Crystal	Space group	Case	Functional	Remark	Result	measured
cubic Ag	Im-3m, cubic	-	PBEsol	-	average Fermi velocity 13.53 10⁵ m/s	-
orthorhombic SnGeO4	Cmmm, orthorhombic	ε_biax = -0.5% in the (001) plane	PBEsol	-	theoretical lowest direct bandgap 0.981 eV	-
wurtzite BP	-	-	LDA	-	V/N 11 Å³/atom	BP (F-43m): volume = 11.68 Å³/atom (diffraction)
tetragonal CuRuTa2	P4mm, tetragonal	-	PET-OMat-S (machine-learned potential)	-	compression modulus 206 GPa	-
Mo5Ag	P2/m	-1% uniaxial strain along [001]	MACE-MPA-0 (machine-learned potential)	-	elastic strain energy 0.987 meV per atom; uniaxial stress (+ tensile, − compressive) -1.961 GPa	-
Co4HfZrSi4	C2/m	-3% uniaxial strain along [100]	PBEsol	-	theoretical Eg 0.0 eV	-
MoCr2	Fd-3m	on the lattice of TaCr2	PBE	-	DOS near EF (about ±0.2 eV) 1.688 states/eV per atom; largest local spin magnetic moment μ_spin 0.001 Bohr magnetons	-
rhombohedral FeNi	R-3m, rhombohedral	-	r2SCAN	doubtful: it includes the strain energy of another functional's geometry	E_form 0.0 eV/atom	-
monoclinic FeNaO2	C2/m, monoclinic	ε_biax = +2% in the (001) plane	CHGNet 0.3.0+D3(BJ) (machine-learned potential)	doubtful	elastic strain energy 5.260 meV per atom; direction-averaged in-plane stress σip (positive for tension) 4.024 GPa	-
trigonal GaIn2NAs2	P3m1, trigonal	3 GPa	r2SCAN	-	DOS near EF (about ±0.2 eV) 0.154 states/eV per atom	-
tetragonal TiZrO4	I-4m2, tetragonal	ε_biax = +2% in the (001) plane	rigid-ion Morse (force field)	-	elastic strain energy 12.57 meV per atom; direction-averaged in-plane stress σip (positive for tension) 7.617 GPa	-
rhombohedral ScIn5N6	R3, rhombohedral	-	r2SCAN	-	V/N 15 Å³/atom	-
orthorhombic In2B2N3P	Pmm2, orthorhombic	-	PBE	doubtful: it includes the strain energy of another functional's geometry	E_form 0.2 eV/atom	-
monoclinic Ti3HfO8	Pm, monoclinic	ε_biax = +2% in the (001) plane	PBEsol	-	lattice parameter a 6.155 Å; b 3.865 Å; unit-cell edge length c 8.901 Å; volumetric mass density 3.530 g/cm3; average nearest-neighbour interatomic distance 1.863 Å; minimum first-shell distance around Hf 1.935 Å	-
orthorhombic Mo3W4Ta	Cmmm, orthorhombic	+1% [010] uniaxial strain	r2SCAN	-	DOS near EF (about ±0.2 eV) 0.419 states/eV per atom; elastic strain energy 1.682 meV per atom; uniaxial stress (+ tensile, − compressive) 3.519 GPa	-
orthorhombic SnZnCSe	I212121, orthorhombic	-	PBE+D3	without LO-TO splitting	highest optical phonon frequency at Γ 568 cm-1	-
monoclinic Al2Ga2La3Cl	Cm, monoclinic	-0.8% [010] uniaxial strain	PBEsol	-	lattice parameter a 11.32 Å; b 11.45 Å; unit-cell edge length c 8.086 Å; volumetric mass density 5.715 g/cm3; average nearest-neighbour interatomic distance 2.770 Å; minimum first-shell distance around Cl 2.830 Å	-
orthorhombic Ta2O5	Pbam, orthorhombic	-	PET-OMAD-S (machine-learned potential)	-	V/N 18 Å³/atom	Ta2O5 (Pmmm): volume = 12.73 Å³/atom (diffraction)
InGaO3	R-3	-0.8% uniaxial strain along [0001]	HSE06+D3(BJ)	-	theoretical Eg 3.5 eV	unstrained InGaO3 (β-Ga2O3 type, C2/m): band gap = 3.3 eV (approximate)
perovskite KZnF3	Pm-3m	+1% uniaxial strain along [001]	HSE06@PBE	-	theoretical lowest direct bandgap 7.780 eV	-
LuTiO3Cl	C2/m	-1.6% biaxial strain in the (010) plane	PBE	-	V/N 14 Å³/atom	-
tetragonal HgMn2Te3	I-4m2, tetragonal	magnetic ordering: ferromagnetic	PBE	-	largest local spin magnetic moment μ_spin 4.231 Bohr magnetons	-
trigonal Sn2PdAu	P3m1, trigonal	-	PBEsol	-	V/N 21 Å³/atom	-
HgO	P3221	-	r2SCAN+D3(BJ)-ATM	without LO-TO splitting	highest optical phonon frequency at Γ 594 cm-1	-
cubic Au4ScY3	Im-3m, cubic	-	PET-OMat-S (machine-learned potential)	-	softest optical mode frequency at q = 0 (negative if unstable) -25.74 cm-1	-
tetragonal ZrTiBa2O6	P4/mmm, tetragonal	+2% [100] uniaxial strain	rigid-ion Morse (force field)	-	elastic strain energy 4.305 meV per atom; uniaxial stress (+ tensile, − compressive) 4.971 GPa	-
PbPS3	-	nanosheet	PBEsol	-	IP 6.3 eV	-
Cu4InBi	P-6m2	at 8 GPa	TPSS	-	theoretical Eg 0.0 eV	-
monoclinic NiPtCo2Fe4	C2/m, monoclinic	ε_biax = -1% in the (001) plane	PBE	-	longest Co–X distance (X = first-shell neighbor) 2.626 Å; εzz (z normal to the (001) plane) 0.681 %	-
monoclinic Al7InN8	Cm, monoclinic	-	PBEsol	-	volumetric mass density 3.910 g/cm3; average nearest-neighbour interatomic distance 1.900 Å; lattice parameter a 21.10 Å; b 3.158 Å; unit-cell edge length c 5.487 Å; cell angle beta (conventional cell) 105.0 °	-
orthorhombic Al2Ta	Cmmm, orthorhombic	-	SevenNet-l3i5 (machine-learned potential)	-	E_form -0.3 eV/atom	-
Sb2S3	Pnma	-	PBE+D3(BJ)	-	V/N 23 Å³/atom	volume = 24.37 Å³/atom (diffraction)